PET-MAD-S 1.6+D3(BJ) (machine-learned potential) predicts that P substituting for C (P_C) in Al2CS in R3m (1 in 7) has a substitution energy E_sub of -1.14 eV.
HSE06@PBE predicts that a 2D form of molybdenum(IV) sulfide (under +1.5% of biaxial strain in its plane) has an E_vac − E_CBM of 3.90 eV.
PBE+D3(BJ) predicts that HfSSe in P-6m2 has a DOS near E_F (about ±0.4 eV) of 0.226 states/eV per atom.
GGA-PBEsol predicts that Cd2Zn2TeSe3 in R3m has a mean atomic volume of 26.7 Å^3/atom.
SCAN gives La3AgSiS7 in P63 a theoretical band gap E_g of 2.27 eV.
r2SCAN meta-GGA predicts that the (001) face of rutile hafnium dioxide in P42/mnm (8.0 Å film) has a theoretical E_g (direct) of 3.810 eV. Experiment gives bulk HfO2 (monoclinic, P21/c) a smallest direct gap of 5.61 eV (powder, 300 K, diffuse reflectance).
GGA-PBEsol predicts that W3MoSe4Te2S2 in Pm has an electron effective mass of 0.53 m0.
DFT-LDA gives a sheet of Ga2SeS (remark: doubtful) an E_vac − E_CBM of 3.96 eV.
GGA-PBE gives Y substituting for La (Y_La) in La4Bi3 in I-43d (1 in 16) a DOS near E_F (about ±0.4 eV) of 1.022 states/eV per atom.
MACE-MPA-0 (machine-learned potential) gives Cd2Sn3O8 in C2/m a bulk modulus B_0 of 105 GPa.
SevenNet-l3i5 (machine-learned potential) gives a neutral missing Si atom (V_Si) (site 1 of 2) in ordered Ge0.25Si0.75O2 in C2/m (36-atom cell, from the pure elements) a defect formation energy of 14.02 eV.
GGA-PBEsol gives the (100) face of AgAuSn in I4mm (7.3 Å film) (remark: doubtful) a DOS near E_F (about ±0.2 eV) of 0.361 states/eV per atom.
GGA-PBEsol predicts that a neutral missing Ge atom (V_Ge) (site 2 of 3) in ordered Ge0.875Si0.125 in R3 (32-atom cell) (remark: doubtful) has a DOS near E_F (about ±0.4 eV) of 0.220 states/eV per atom.
HSE06@PBE predicts that magnesium silicon nitride in P3m1 has a theoretical band gap E_g of 2.86 eV. In experiments on MgSiN2 (wurtzite-type superstructure, orthorhombic, Pna21), the band gap is 5.6 eV (powder, X-ray absorption and emission spectroscopy).
GGA-PBEsol gives a 2D form of CuAl2S4 a DOS near E_F (about ±0.4 eV) of 0.381 states/eV per atom.
GGA-PBEsol predicts that the (100) face of TaW in Cmmm (11.2 Å film) has a γ_surf of 3.80 J/m^2.
r2SCAN+rVV10 predicts that a neutral N interstitial in RhAl2 in P4/mmm (24-atom cell) has a DOS near E_F (about ±0.4 eV) of 0.273 states/eV per atom.
GGA-PBEsol predicts that the (11-20) surface of wurtzite InN in P63mc (7.2 Å film) (remark: doubtful: it includes the strain energy of another functional's geometry) has a γ_surf of 1.38 J/m^2.
PET-MAD-S 1.6 (machine-learned potential) gives the (100) face of TiMo2RuN2 in Imm2 (4.2 Å film) a γ_surf of 1.85 J/m^2.
PBE0 gives Al3AsPSb in C2221 a theoretical band gap E_g of 2.37 eV.
GGA-PBE predicts that the (10-10) surface of wurtzite AlAs in P63mc (7.0 Å film) has an average nearest-neighbor distance of 2.427 Å, a z_max − z_min of the slab's atomic positions of 5.189 Å and a shortest nearest-neighbor distance of 2.385 Å.
rev-vdW-DF2 gives Ta substituting for Zr (Ta_Zr) in ZrPtS2Se2 in P3m1 (1 in 4) a substitution energy E_sub of 1.81 eV.
r2SCAN meta-GGA gives the (10-10) surface of δ-AuSn in P63/mmc (15.0 Å film) a γ_surf of 0.61 J/m^2.
GGA-PBEsol gives a neutral S vacancy (site 3 of 4) in Li4GeSiS6 in Cm (36-atom cell) a theoretical largest spacing between adjacent energy levels near the Fermi level of 1.866 eV and a theoretical E_LUMO − E_HOMO of 1.866 eV.